Computed values

At the HSE06 hybrid DFT level, In3AlP4 (space group P3m1) shows a computed direct band gap of 1.881 eV. Measurements on In3AlP4 (alloy, P63mc) find a band gap of 2.05 eV (nanostructure, 300 K, cathodoluminescence). According to HSE06 hybrid DFT, In2AlN3 (space group I-4m2) (-0.75% biaxial strain in the (001) plane) has a computed direct band gap of 1.551 eV. At the HSE06+D3(BJ) level, Al2 Br8 Cd1 Zn1 (space group P1) (in the ZnCdAl2Cl8 lattice) shows a computed direct band gap of 4.050 eV. At the B3LYP level, Cs2 F6 Na1 Tl1 (space group Fm-3m) shows a computed direct band gap of 5.742 eV. At the vdW-DF3-opt1 level, Cs2 Ga1 O4 Sc1 (space group P2/m) shows a computed direct band gap of 2.395 eV. According to r2SCAN meta-GGA, Ca1 Hg2 S4 Zn1 (space group P3m1) has a computed direct band gap of 0.785 eV. At the HSE06 hybrid DFT level, Be1 Se1 Te4 Zn4 (space group Imm2) (+1.5% equibiaxial strain in (001), other strain components zero) shows a computed direct band gap of 2.258 eV. According to HSEsol, Al1 Ga1 N5 Sc3 (space group R3m) has a computed direct band gap of 3.632 eV. At the HSE06 hybrid DFT level, CdZn2Te3 (space group Cc) (+1.5% biaxial strain in the (001) plane, other dimensions held) shows a computed direct band gap of 1.763 eV. At the TASK level, Cd1 Mg2 O4 Zn1 (space group I-42m) (+2.4% equibiaxial strain in (001), other strain components zero) shows a computed direct band gap of 2.834 eV. According to HSE06 hybrid DFT, Al3 In1 Sb4 (space group I-42m) (+2% equibiaxial strain in (100), other strain components zero) has a computed direct band gap of 1.308 eV. According to DD-RSH-CAM, Al2 P1 Sb1 (space group Pmc2_1) (under 4 GPa) has a computed direct band gap of 1.374 eV. At the r2SCAN+D3(BJ) level, Cs1 I6 In1 Rb2 (space group R3) shows a computed direct band gap of 2.381 eV. According to HSE06 hybrid DFT, Al2 As1 In2 P3 (space group P-4m2) (uniaxially strained by +1.5% along [110]) has a computed direct band gap of 1.847 eV, a strain energy of 1.265 meV atom⁻¹ and a stress along the uniaxial loading direction (positive for tension) of 1.167 GPa. At the optB88-vdW level, Ba1 Ca2 Sn2 Sr1 (space group Pmn2_1) shows a computed direct band gap of 0.388 eV. At the HISS level, Al2 Ba1 O4 (space group C2) shows a computed direct band gap of 6.632 eV. In the lab, Al2 Ba1 O4 (P63) shows an optical gap of 6.5 eV (roughly, at 10 K, by ultraviolet excitation spectroscopy, on a powder). At the QSGW level, Be1 Cd1 O2 (space group I-42d) (under 6 GPa) shows a computed direct band gap of 4.241 eV. At the MS2 level, Rb2YScSe4 (space group P2/m) (+2.4% uniaxial strain along [001], other dimensions held) shows a computed direct band gap of 1.992 eV. At the PBEsol+D3(BJ)+SOC level, CaSrSi (space group F-43m) shows a computed direct band gap of 0.391 eV. According to HSE06 hybrid DFT, Mg3HgTe4 (space group P-43m) (at 6 GPa) has a computed direct band gap of 2.195 eV. According to revM11, Ba4 Se1 Te3 (space group Cmmm) (-0.8% (001) biaxial strain) has a computed direct band gap of 6.688 eV. According to DD-r2SCANH+SOC, Bi2 O8 S1 Sb4 (space group P-1) has a computed direct band gap of 3.408 eV. According to TPSS, Ge1 Mg4 Se5 (space group I4/m) (+0.5% (001) biaxial strain) has a computed direct band gap of 1.527 eV. According to DFT (PBEsol), Cd1 K1 Li1 O2 (space group P3m1) has a computed direct band gap of 1.258 eV.